DFT results

NiMnO₂ (Cmmm) (fixed MgNiO₂ cell) was studied in N12, where its density of states N(E) averaged over approximately EF ± 0.4 eV equals 0.655 states/eV per atom, its spin polarization near the Fermi level equals 11.28 % and its maximum local spin moment equals 3.769 μ_B.
Ba2SeS (P4/mmm) was studied in DFT-PBEsol, where its highest Gamma-point phonon wavenumber of the calculated cell equals 174.6 cm-1.
HfSeTe (P3m1) (under an applied pressure of 4.5 GPa) was studied in r²SCAN+rVV10, where its lowest zone-center optical phonon frequency (negative if imaginary) equals 103.0 cm-1.
Within DFT-PBEsol, Cu₄FeS₄ (I-42m) is found to have a C13 of 77.88 GPa, a C33 of 127.7 GPa, a C44 of 38.54 GPa, a maximum local spin moment of 2.898 μ_B, a Poisson's ratio νH in the Hill approximation of 0.334 and a polycrystalline longitudinal sound velocity of 5.305 km/s.
Measurements on CdSe (P63mc) find a volume of 28.05 Å³/atom (diffraction). CdSe (P4₂/mnm) was studied in r²SCAN0, where its V/N equals 30.0 Å³ per atom.
AlZnSbS (R3m) was studied in DFT (r2SCAN) (remark: doubtful: the gap is so narrow that the bands may be inverted), where its hole conductivity effective mass (directional harmonic mean) equals 0.226 m0.
InCu₄Ca (F-43m) (uniaxial strain ∥ [001]: +0.75%) was studied in DFT (r2SCAN) (remark: without LO-TO splitting), where its maximum zone-center phonon frequency (no LO-TO splitting) equals 247 cm-1.
Experiment gives SiS2 (bulk chain structure of edge-sharing tetrahedra, Ibam) at ambient pressure a highest zone-centre phonon of 630 cm⁻¹ (Raman). Within PET-OMAD-S (machine-learned potential), SiS₂ (P3₂21) (under an applied pressure of 3 GPa) (remark: without LO-TO splitting) is found to have a maximum zone-center phonon frequency (no LO-TO splitting) of 554 cm-1.
Within DFT (r2SCAN), La₆P₄TeSe (C2/m) is found to have a density of states N(E) averaged over approximately EF ± 0.4 eV of 0.337 states/eV per atom, a highest Gamma-point phonon wavenumber of the calculated cell of 261.4 cm-1 and a formation energy referenced to the Immm phases of La₃P₂Te and La₃P₂Se of 2.267 meV/atom.
AuLi₃ (Fm-3m) was studied in hybrid DFT (HSE06), where its calculated electronic band gap equals 0.00 eV.
Within MACE-MPA-0+D3(BJ) (machine-learned potential), CsRbGeBr4 (I4mm) (-2% biaxial strain in the (110) plane) is found to have a strain energy per atom of 2.840 meV/atom and an avg. in-plane stress (+ = tension) of -0.617 GPa.
SnAuSr (P4/nmm) was studied in DFT-PBEsol (remark: without LO-TO splitting), where its maximum zone-center phonon frequency (no LO-TO splitting) equals 138 cm-1.
Within HSE12, HRhTe₂ (Pmn2₁) is found to have a calculated electronic band gap of 0.00 eV.
Within DFT (r2SCAN), ordered InP₀.₆Sb₀.₄ (I-4m2) (remark: doubtful: the gap is so narrow that the bands may be inverted) is found to have a hole conductivity effective mass (directional harmonic mean) of 0.062 m0.
ordered In₁.₅Al₀.₅Se₃ (R3) was studied in MACE-MPA-0 (machine-learned potential), where its E_f equals -0.52 eV/atom.
Within PET-OMAD-S (machine-learned potential), AlGaB₂N₄ (R3m) is found to have a V/N of 8.3 Å³ per atom.